PET-OMAD-S (machine-learned potential) predicts that CdZn4SSe4 (R3m) (-1.5% uniaxial strain along [0001]) has a volume of 22.6 A^3/atom.

DFT-PBEsol gives GeSi3O8 (C2/m) a ΔEf of -2.55 eV/atom.

DFT-HSE06 gives diamond cubic Si a computed band-gap energy of 1.20 eV. In the lab, it shows a band gap of 1.1 eV (diamond cubic).

MACE-MPA-0+D3(BJ) (machine-learned potential) predicts that Mo2SSe2Te (P3m1) (ε_biax = +0.8% in the (0001) plane) has an energy relative to the unstrained structure of 1.497 meV per atom and a mean biaxial stress (tension positive) of 1.419 GPa.

r²SCAN+SOC predicts that ScBP2 (P-3m1) has a density of states within about 0.2 eV of the Fermi energy of 0.239 states/eV per atom.

DFT-PBE gives Zr6Fe16Si7 (Fm-3m) a ΔEf of -0.56 eV/atom.

PET-OMAD-S (machine-learned potential) gives KLiCu2Te2 (P-3m1) (remark: without LO-TO splitting) a highest phonon wavenumber at q = 0 (without LO–TO splitting) of 305 cm^-1.

DFT-HSE06 predicts that CdGeSb2Te5 (P3m1) (ε_biax = -0.75% in the (0001) plane) (remark: doubtful: the step to a band edge, which was taken from another method's bands, may not hold here) has a computed band-gap energy of 0.31 eV.

CHGNet 0.3.0 (machine-learned potential) predicts that In2GaAlAs4 (Pmm2) (+1.2% biaxial strain in the (010) plane) has a volume of 26.7 A^3/atom.

rev-vdW-DF2 gives PbSi4C3Ge2 (R3m) (at 2 GPa) a density of states within about 0.2 eV of the Fermi energy of 0.193 states/eV per atom.

DFT-PBE predicts that Co3SeSn2S (R3m) has a magnetization M of 0.14 μ_B/atom.

DFT-PBEsol predicts that GaAlAsSb (R3m) (ε_biax = -1.5% in the (0001) plane) has a lattice parameter a of 4.109 Å, a length of lattice vector c of 20.64 Å, a mass per unit volume of 4.843 g cm⁻³, an average nearest-neighbor distance of 2.493 Å, a minimum first-shell distance around Al of 2.492 Å and a longest center-to-vertex distance in the Al coordination polyhedron of 2.667 Å.

PET-OMat-S (machine-learned potential) predicts that InGaCuO4 (R3m) (+0.75% [11-20] uniaxial strain) has an energy relative to the unstrained structure of 0.162 meV per atom and a uniaxial stress σ (positive in tension) of 0.594 GPa.

DFT-PBEsol predicts that Fe3Co2Ni (Cmmm) has a density of states within about 0.2 eV of the Fermi energy of 0.937 states/eV per atom, a degree of spin polarisation around EF of -69.74 % and a highest spin moment of any atom of 2.656 μ_B.

SevenNet-l3i5 (machine-learned potential) gives H2SnMoO6 (R-3) a lowest zone-centre optic mode frequency (negative when imaginary) of -1514 cm^-1.

DFT-PBEsol predicts that HfZrSe4 (R-3m) (at 6 GPa) has a density of states within about 0.2 eV of the Fermi energy of 0.367 states/eV per atom.

DFT-PBEsol predicts that BaPbTi2O6 (Amm2) (+1.6% uniaxial strain along [001]) has a longest center-to-vertex distance in the Ba coordination polyhedron of 2.990 Å and a mean lateral strain ε_lat of -0.213 %.

DFT (LDA) predicts that Zn3InScO6 (R3m) has a computed band-gap energy of 1.07 eV.

DFT-PBE predicts that Sn4CdSTe4 (R3m) (on the lattice of Sn4GeSTe4) has an average nearest-neighbor distance of 3.018 Å and a Cd-site bond length averaged over the 6 nearest neighbours of 3.009 Å.

optB88-vdW gives LiAlSe2 (R-3m) a lowest zone-centre optic mode frequency (negative when imaginary) of 99.13 cm^-1.

DFT-PBE predicts that GaAlN2 (P3m1) has a mh* (harmonic average over directions) of 0.640 mₑ.

SevenNet-l3i5+D3(BJ) (machine-learned potential) gives Bi3Se4Br (C2/m) (+1.6% [010] uniaxial strain) a volume of 28.3 A^3/atom.

DFT (LDA) gives NbBi2O6 (Pbca) (at 20 GPa) a density of states within about 0.4 eV of the Fermi energy of 0.344 states/eV per atom.

SevenNet-0 (machine-learned potential) predicts that RuIrPtNi (Pmmm) has a bulk modulus of 282 GPa.